{"compound": "fcc nickel", "method": "DFT-PBE", "elastic constant C12 [GPa]": 158.5, "elastic constant C44 [GPa]": 131.7, "maximum local spin moment [μ_B]": 0.601, "experimental value": "C12 147.3 GPa (fcc), C44 125 GPa (cubic, single crystal, 298 K), ordered moment 0.62 μB (for Ni, neutron scattering)"}
{"compound": "L12 Ni3Fe", "method": "DFT (LDA)", "elastic constant C12 [GPa]": 199.9, "elastic constant C44 [GPa]": 156.1, "maximum local spin moment [μ_B]": 2.706, "Voigt-Reuss-Hill Poisson ratio ν_VRH": 0.299, "polycrystalline longitudinal elastic wave velocity vl [km/s]": 6.542, "polycrystalline shear wave velocity [km/s]": 3.500, "experimental value": "C12 148 GPa (298 K), C44 124 GPa (298 K), ordered moment 3 μB (for Fe, ordered alloy, approximate value, neutron scattering)"}
{"compound": "PrTl3", "space_group": "#221", "method": "DFT-PBE", "remark": "not the ground state", "elastic constant C12 [GPa]": 30.28, "elastic constant C44 [GPa]": 27.82, "maximum local spin moment [μ_B]": 2.171, "Voigt-Reuss-Hill Poisson ratio ν_VRH": 0.269, "polycrystalline longitudinal elastic wave velocity vl [km/s]": 2.550, "polycrystalline shear wave velocity [km/s]": 1.433}
{"compound": "VCr2Sn", "space_group": "#225", "method": "DFT-r2SCAN", "remark": "doubtful", "elastic constant C12 [GPa]": 75.11, "elastic constant C44 [GPa]": 107.4, "maximum local spin moment [μ_B]": 2.577, "Voigt-Reuss-Hill Poisson ratio ν_VRH": 0.202, "polycrystalline longitudinal elastic wave velocity vl [km/s]": 5.673, "polycrystalline shear wave velocity [km/s]": 3.466}
{"compound": "fcc cobalt metal", "method": "DFT-PBEsol", "elastic constant C12 [GPa]": 202.5, "elastic constant C44 [GPa]": 171.3, "maximum local spin moment [μ_B]": 1.690, "Voigt-Reuss-Hill Poisson ratio ν_VRH": 0.293, "polycrystalline longitudinal elastic wave velocity vl [km/s]": 6.597, "polycrystalline shear wave velocity [km/s]": 3.572, "experimental value": "C12 160 GPa (298 K), C44 92 GPa (298 K), Poisson's ratio 0.337 (β (fcc), 298 K); Co (P63/mmc): longitudinal speed of sound 5.73 km/s (polycrystal), transverse speed of sound 3000 m/s, or 3 km/s; Co (cubic close-packed (fcc), nanocrystalline, Fm-3m): ordered moment 1.8 μB (film, 21.6 nm, for Co, 300 K, SQUID magnetometry)"}
{"compound": "Cu3Au-type PtNi3", "method": "DFT-PBE", "elastic constant C12 [GPa]": 165.2, "elastic constant C44 [GPa]": 121.9, "maximum local spin moment [μ_B]": 0.719, "Voigt-Reuss-Hill Poisson ratio ν_VRH": 0.306, "polycrystalline longitudinal elastic wave velocity vl [km/s]": 5.078, "polycrystalline shear wave velocity [km/s]": 2.683}
{"compound": "Co2Au", "space_group": "#139", "method": "DFT-PBE", "elastic constant C12 [GPa]": 113.7, "elastic constant C13 [GPa]": 146.8, "elastic constant C33 [GPa]": 197.7, "elastic constant C44 [GPa]": 81.23, "maximum local spin moment [μ_B]": 1.771, "Voigt-Reuss-Hill Poisson ratio ν_VRH": 0.343}
{"compound": "B2 RhFe", "space_group": "#221", "method": "DFT-PBEsol", "elastic constant C12 [GPa]": 191.5, "elastic constant C44 [GPa]": 125.4, "maximum local spin moment [μ_B]": 3.126, "Voigt-Reuss-Hill Poisson ratio ν_VRH": 0.328, "polycrystalline longitudinal elastic wave velocity vl [km/s]": 5.818, "polycrystalline shear wave velocity [km/s]": 2.943, "experimental value": "ordered moment 3.2 μB (CsCl type, for Fe, ferromagnetic phase, neutron diffraction)"}